Computed values

Sr2Zn4GeSi3 (P-4m2) by r²SCAN → density of electronic states g(E) within roughly 0.4 eV on either side of the Fermi level 0.189 states/eV per atom
bcc Cr by LDA → density of electronic states g(E) within roughly 0.2 eV on either side of the Fermi level 0.730 states/eV per atom, mean magnitude of the group velocity on the Fermi surface 5.250 10⁵ m/s
CdI2-type HfTe₂, magnesium dopant on a hafnium site, substituted fraction x = 1/9 by SOGGA → density of electronic states g(E) within roughly 0.4 eV on either side of the Fermi level 0.310 states/eV per atom
Ca₄La (11-20) surface (R-3m), slab thickness = 7.6 Å by vdW-DF-C09 (remark: doubtful: it includes the strain energy of another functional's geometry) → surface formation energy 0.88 J m-2
HfZn3Ga3 (R-3m) by GGA-PBEsol → compression modulus 89 GPa
TaRhP (010) surface (Pnma), slab thickness = 3.7 Å by r²SCAN → WF 4.71 eV
HfZrCSi (110) surface (P4/mmm), slab thickness = 12.5 Å by r²SCAN → density of electronic states g(E) within roughly 0.2 eV on either side of the Fermi level 0.202 states/eV per atom
Li₂TiF₆ (P-31m) by GGA-PBEsol → volume per atom 10.1 Å³ per atom; vs measured: Li2TiF6 (P42/mnm): volume 10.64 Å³/atom (diffraction)